compound, symmetry, case, functional, remark, maximum zone-center phonon frequency (no LO-TO splitting) [cm-1], experiment
AuBiIn, "F-43m, cubic", -, GGA-PBEsol, without LO-TO splitting, 108, -
Sn3BrI5, "P3m1, trigonal", -, rVV10, without LO-TO splitting, 146, -
Ge2ZrTiO6, "Fm-3m, cubic", -, BLYP, without LO-TO splitting, 831, -
Zr4MoN5, "R-3m, rhombohedral", -, MACE-MPA-0 (machine-learned potential), without LO-TO splitting, 458, -
MgAgHgSn, F-43m, -, PET-OMAD-S (machine-learned potential), without LO-TO splitting, 153, -
ZrHfN2, P4/mmm, -, GGA-PBEsol, without LO-TO splitting, 526, -
HfSiC2, "P3m1, trigonal", -, r²SCAN, without LO-TO splitting, 831, -
BiInSe2Te, "R3m, rhombohedral", -, SevenNet-l3i5+D3(BJ) (machine-learned potential), without LO-TO splitting, 170, -
PbIBr (lead bromoiodide), "P4/nmm, tetragonal", -, GGA-PBE, without LO-TO splitting, 109, -
SnTa4C3Ge2, "P3m1, trigonal", -, PET-MAD-S 1.6 (machine-learned potential), doubtful: it relaxed to a cell whose proportions differ from the given one's by over 8%; without LO-TO splitting, 719, -
LaH3 (lanthanum(III) hydride), "Fm-3m, cubic", uniaxially strained by +0.5% along [110], GGA-PBE, without LO-TO splitting, 939, -
wurtzite gallium(III) antimonide, -, -, PBEsol+D3(BJ), without LO-TO splitting, 236, "GaSb (zinc blende, F-43m): highest zone-centre phonon = 225.6 cm⁻¹ (Raman scattering)"
Pt3NiAl4, "R3, rhombohedral", ε_biax = +1% in the (0001) plane, PET-OMAD-S (machine-learned potential), without LO-TO splitting, 353, -
In2NP, "P3m1, trigonal", -, PET-OMAD-S (machine-learned potential), without LO-TO splitting, 480, -
AlBP2, "P-6m2, hexagonal", -, PBE+D4, without LO-TO splitting, 726, -
MoS2 (molybdenum(IV) sulfide), -, "2D slab, biaxial in-plane strain ε = +0.8%", GFN1-xTB (tight binding), without LO-TO splitting, 405, -